## C14 TiCr₂ (P6₃/mmc)
r2SCAN meta-GGA results
K_0: 212 GPa
observed: bulk modulus 159 GPa (C14)

## paraelectric CsH₂PO₄
rVV10, Reuss's bound, as under hydrostatic pressure results
K_0: 25 GPa

## 3R-CuCrO₂
DFT (PBE) results
K_0: 150 GPa
observed: bulk modulus 156 GPa (3-layer polytype, powder, synchrotron XRD in diamond anvil cell)

## rock-salt HfC (Fm-3m)
r²SCAN+rVV10 results
K_0: 250 GPa
observed: bulk modulus 241 GPa (298 K)

## Nb₂AlC MAX phase (P6₃/mmc)
r²SCAN+D3 results
K_0: 192 GPa
observed: bulk modulus 208 GPa (powder, synchrotron X-ray diffraction in diamond-anvil cell)

## Ge
optB86b-vdW results
K_0: 63 GPa
observed: bulk modulus 77.8 GPa (diamond, single crystal, from stiffness constants)

## LiF (Fm-3m)
HSE06 hybrid DFT results
K_0: 74 GPa
observed: bulk modulus 67 GPa (rocksalt, adiabatic)

## rock salt LiBr (Fm3̄m)
r²SCANh results
K_0: 28 GPa
observed: bulk modulus 23.8 GPa

## α-SnSe
r²SCAN+rVV10 results
K_0: 31 GPa
observed: bulk modulus 31 GPa (isothermal)

## triclinic CuWO₄
r²SCAN+rVV10, Reuss's bound, as under hydrostatic pressure results
K_0: 108 GPa
observed: bulk modulus 139 GPa (triclinic cuproscheelite, high-pressure powder x-ray diffraction)

## rock-salt NaCl (Fm-3m)
AM05 results
K_0: 22 GPa
observed: bulk modulus 25 GPa (B1 rock salt, 300 K, earlier elasticity measurements)

## B1 CsF
LAK results
K_0: 31 GPa
observed: bulk modulus 23.5 GPa (NaCl structure, 298 K, adiabatic)

## filled skutterudite PrRu₄P₁₂
RPBE results
K_0: 156 GPa
observed: bulk modulus 207 GPa (filled skutterudite)

## Be₄B (P4/nmm)
PET-MAD, Reuss's bound at 300 K, on a structure that the potential relaxed and DFT didn't results
K_0: 117 GPa
observed: bulk modulus 123 GPa (298 K, adiabatic)

## GdPdBi (F4̄3m)
HSE06 hybrid DFT results
K_0: 84 GPa

## BaMn₂P₂ (I4/mmm)
revPBE results
K_0: 50 GPa